Computed values

compound & symmetry & system & functional & result & experiment \\
\hline
TlSnBr3 & Cmcm & In on Sn's site & r2SCAN+rVV10 & RT luminescence bandwidth 0.51 eV; Huang-Rhys factor of the defect 65.1 & - \\
iron vanadate-II & - & - & r2SCAN+U & mean atomic volume 11.9 Å3/atom & volume 11.86 Å³/atom (diffraction) \\
Al$_3$BO$_6$ & Cm, monoclinic & - & r2SCAN & mean atomic volume 10.5 Å3/atom & - \\
HfO2: polar orthorhombic HfO2 with 1 Sr and 2 H added, and 1 Hf and 1 O removed, in charge state +1, structure 42a3af & - & - & PBEsol & energy relative to the initial configuration -0.37 eV & - \\